{"formula": "LiZnPSe4", "sg": "No. 82", "xc": "PET-MAD-S 1.6 (machine-learned potential)", "remark": "without LO-TO splitting", "ω_max(Γ) [cm⁻¹]": 424}
{"formula": "ScVH2", "sg": "No. 47", "xc": "PET-MAD-S 1.6 (machine-learned potential)", "remark": "without LO-TO splitting", "ω_max(Γ) [cm⁻¹]": 1482}
{"formula": "GaAlP2", "sg": "No. 160", "xc": "PET-OMat-S (machine-learned potential)", "remark": "without LO-TO splitting", "ω_max(Γ) [cm⁻¹]": 428}
{"formula": "CuBiNF", "sg": "No. 156", "xc": "WC", "remark": "without LO-TO splitting", "ω_max(Γ) [cm⁻¹]": 639}
{"formula": "LaGa2", "sg": "No. 191", "case": "in the unit cell of LaCu2", "xc": "GGA-PBEsol", "remark": "without LO-TO splitting", "ω_max(Γ) [cm⁻¹]": 258}
{"formula": "WO3", "sg": "No. 113", "xc": "MACE-MPA-0 (machine-learned potential)", "remark": "without LO-TO splitting", "ω_max(Γ) [cm⁻¹]": 977}
{"formula": "Al5P2As3", "sg": "No. 160", "case": "biaxially strained by -0.5% in the (0001) plane", "xc": "GGA-PBE", "remark": "without LO-TO splitting", "ω_max(Γ) [cm⁻¹]": 443}
{"formula": "B1 GaP", "lab value": "GaP (zinc blende, F-43m): highest zone-centre phonon 367 cm⁻¹ (Raman spectroscopy)", "xc": "GGA-PBEsol", "remark": "without LO-TO splitting", "ω_max(Γ) [cm⁻¹]": 165}
{"formula": "hexagonal ReB2", "sg": "P63/mmc", "case": "+2% uniaxial strain along [1-100], other dimensions held", "xc": "r²SCAN", "remark": "without LO-TO splitting", "ω_max(Γ) [cm⁻¹]": 785}
{"formula": "ZnSe", "sg": "No. 186", "case": "in the unit cell of ZnS", "lab value": "unstrained ZnSe (zinc blende, F-43m): highest zone-centre phonon 205 cm⁻¹ (powder, 300 K, Raman scattering)", "xc": "GGA-PBEsol", "remark": "without LO-TO splitting", "ω_max(Γ) [cm⁻¹]": 278}
{"formula": "CdHg2S3", "sg": "No. 44", "xc": "GGA-PBEsol", "remark": "without LO-TO splitting", "ω_max(Γ) [cm⁻¹]": 286}
{"formula": "Mn2FePtNi4", "sg": "No. 25", "xc": "PET-OMat-S (machine-learned potential)", "remark": "without LO-TO splitting", "ω_max(Γ) [cm⁻¹]": 280}